Within PBEsol, Cd$_3$SeS$_2$ (space group Cmc2$_1$) is found to have a calculated energy band gap of 0.90 eV.
Within MACE-MPA-0 (machine-learned potential), the (100) surface plane of Pd$_4$S (space group P-42$_1$c) (10.1 Å thick film) is found to have a surface energy σ of 1.27 J/m2.
Within PBE+D3(BJ), a neutral As vacancy defect (6-fold site) in Sb$_4$As$_3$Br$_3$ (space group P-1) (40-atom supercell) is found to have an average outward movement of the atoms coordinating the defect site of -0.243 Å and a maximum host-atom displacement Δr$_{max}$ of 0.441 Å.
BiSb$_3$SeTe$_5$ (space group Cm) was studied in PBE, where its electron effective mass equals 0.13 m_0.
Measurements on CeS (Fm-3m) find a volume of 24.11 Å³/atom (diffraction). Within r2SCAN, CeS (space group Fm-3m) is found to have a mean atomic volume of 23.0 A^3/atom.
In experiments on BN (hexagonal (layered), P63/mmc), the smallest direct gap is 6.42 eV (film, 300 K, photocurrent excitation spectroscopy). Within HSE06, a sheet of BN (space group P-6m2) (3-layer stack) is found to have a calculated minimum vertical band gap of 5.955 eV.
When bulk CuI (zincblende, F-43m) is measured, the band gap is 3.1 eV. Within PBE+D3(BJ), a sheet of CuI (space group P3m1) (4-layer stack) is found to have a calculated energy band gap of 1.67 eV.
The (100) surface of CoNiSi2 (space group P21) (4.5 Å film) was studied in PBE, where its E$_{vac}$ − E$_F$ equals 4.73 eV.
Within r²SCAN+SOC, a neutral interstitial H atom in Ta$_3$HfC$_4$ (space group R-3m) (32-atom simulation cell, +3% equibiaxial strain parallel to (111)) is found to have a DOS near E$_F$ (about ±0.4 eV) of 0.301 states/eV per atom.
As measured, BiNa3 (6-layer polytype, P63/mmc) has a band gap of 0.07 eV (film, 4 layers, 4.5 K, scanning tunnelling spectroscopy). Within HSE06, hexagonal BiNa$_3$ (space group P6$_3$/mmc) is found to have a calculated minimum vertical band gap of 0.241 eV.
Within PBEsol, the (001) surface plane of perovskite TiCaO$_3$ (space group Pnma) (8.0 Å thick film) is found to have a ⟨d$_{NN}$⟩ of 1.957 Å, an extent of the slab's atomic coordinates along the surface normal of 7.157 Å and a closest atom–atom distance of 1.752 Å.
The (010) surface of TaMo4 (space group Fmmm) (8.9 Å film) was studied in LDA, where its DOS near E$_F$ (about ±0.2 eV) equals 0.909 states/eV per atom.
Within PBE, the (001) surface of HfGeO4 (space group I41/a) (5.3 Å film) is found to have an E$_{vac}$ − E$_{VBM}$ of 7.34 eV.
Within PBE, ordered In$_{0.2}$Ga$_{0.8}$Sb (space group R3m) is found to have a cell parameter a of 4.455 Å, a c of 54.61 Å, a mass per unit volume of 5.319 g cm⁻³, a ⟨d$_{NN}$⟩ of 2.705 Å and a closest atom–atom distance of 2.686 Å.
Within PBE, the (010) surface plane of ordered Mg$_{0.25}$Cd$_{0.75}$S$_{0.5}$Se$_{0.5}$ (space group Cm) (6.3 Å thick film) is found to have an E$_{vac}$ − E$_{VBM}$ of 5.84 eV.
Within PET-OMat-S (machine-learned potential), the (11-20) surface plane of ordered Hg$_{0.8}$Zn$_{0.2}$Se (space group R3m) (8.5 Å thick film) is found to have a surface energy σ of 0.11 J/m2.
In the lab, bulk Sb2SeTe2 (alloy, R-3m) shows a band gap of 0.24 eV (300 K, infrared transmission). Within HSE06@PBE, a sheet of Sb$_2$SeTe$_2$ (space group Pm) (2-layer stack) is found to have a calculated minimum vertical band gap of 0.644 eV.
The (11-20) surface plane of LuF$_3$ (space group P-3m1) (7.7 Å thick film) was studied in HSE06@PBE, where its E$_{vac}$ − E$_{VBM}$ equals 10.79 eV.
Within MACE-MPA-0 (machine-learned potential), the (110) surface plane of Al$_2$CuAg (space group P4mm) (6.0 Å thick film) is found to have a surface energy σ of 0.92 J/m2.
Within PBEsol+U, VNbO4 (space group Cmmm) is found to have a net spin moment of 0.32 Bohr magnetons per atom.
The (11-20) surface plane of AlBAs$_2$ (space group R3m) (9.3 Å thick film) was studied in PBEsol+D3(BJ), where its E$_{vac}$ − E$_{VBM}$ equals 4.85 eV.
Cu2SnS3 (space group Cc) was studied in PBEsol, where its closest atom–atom distance equals 2.264 Å.
The (110) surface plane of InN (space group F-43m) (7.1 Å thick film) was studied in PBEsol, where its surface energy σ equals 1.45 J/m2.
Within PBE, a neutral Hf vacancy defect in a sheet of HfSTe (supercell of 36 atoms at an in-plane biaxial strain of +2.4%, chemical potentials of the pure elements) (remark: doubtful: it includes the strain energy of another functional's geometry) is found to have a formation energy E$_f$ of 4.30 eV.
Ta-site Ti in cubic perovskite TaKO$_3$ (1-in-8 replacement) was studied in PBEsol, where its cell parameter a equals 3.986 Å, its average distance from the dopant site to its 6 nearest neighbors equals 1.999 Å and its relative variation of the volume per atom equals -0.295 %.
Within PBEsol, Ga-site Sn (site 1 of 4) in Al$_2$Ga$_4$P$_5$As (space group Cm) (x_Sn = 12.5%) is found to have a cell parameter a of 14.46 Å, a lattice parameter b of 3.933 Å, a c of 9.260 Å, an average distance from the dopant site to its 4 nearest neighbors of 2.557 Å and a relative variation of the volume per atom of 2.431 %.
Within PBEsol, Bi substituting for Si (site 4 of 4) in Sn2Si4C5Ge (space group P3m1) (6.25% Bi) is found to have a DOS near E$_F$ (about ±0.4 eV) of 0.151 states/eV per atom.
Ni$_2$MnCl$_6$ (space group C2/m) was studied in vdW-DF-cx (remark: doubtful: it includes the strain energy of another functional's geometry), where its ΔE$_f$ equals -0.93 eV/atom.
Within MACE-MPA-0 (machine-learned potential), CSi$_{11}$ (space group C2) is found to have a mean atomic volume of 18.5 A^3/atom.
Within PBE, a neutral Ag vacancy (10-fold site) in Na3Ag3O2I2 (space group P-4m2) (30-atom cell, from the pure elements) (remark: doubtful: it includes the strain energy of another functional's geometry) is found to have a formation energy E$_f$ of 0.69 eV.
Within WC, Ge-site Sn (4-fold site) in RhLaGe$_3$ (space group I4mm) (1-in-15 replacement) is found to have a DOS near E$_F$ (about ±0.4 eV) of 0.325 states/eV per atom.
A neutral H vacancy defect (site 1 of 3) in Ti$_4$H$_5$ (space group P-42m) (H-rich case, periodic cell with 36 atoms) was studied in PBE, where its formation energy E$_f$ equals 0.89 eV.